Calculated properties

cubic TiCo (#221) was studied in r2SCAN, where its c44 equals 91.71 GPa, its maximum local spin moment equals 1.392 Bohr magnetons, its ν_VRH equals 0.267, its longitudinal wave velocity of the polycrystalline aggregate equals 6.480 km/s, its transverse elastic wave velocity in the polycrystal equals 3.656 km/s and its Debye characteristic temperature from elastic data equals 510.7 K. When it is measured, the C44 is 68 GPa (rectangular parallelepiped resonance) and the Debye temperature is 400 K (from elastic constants, quoted from Siethoff). Within SevenNet-0 (machine-learned potential), rhombohedral ordered MgGe0.5Si0.5O3 (#146) is found to have a c44 of 75.48 GPa, a ν_VRH of 0.274, a longitudinal wave velocity of the polycrystalline aggregate of 8.416 km/s, a transverse elastic wave velocity in the polycrystal of 4.695 km/s and a Debye characteristic temperature from elastic data of 732.6 K.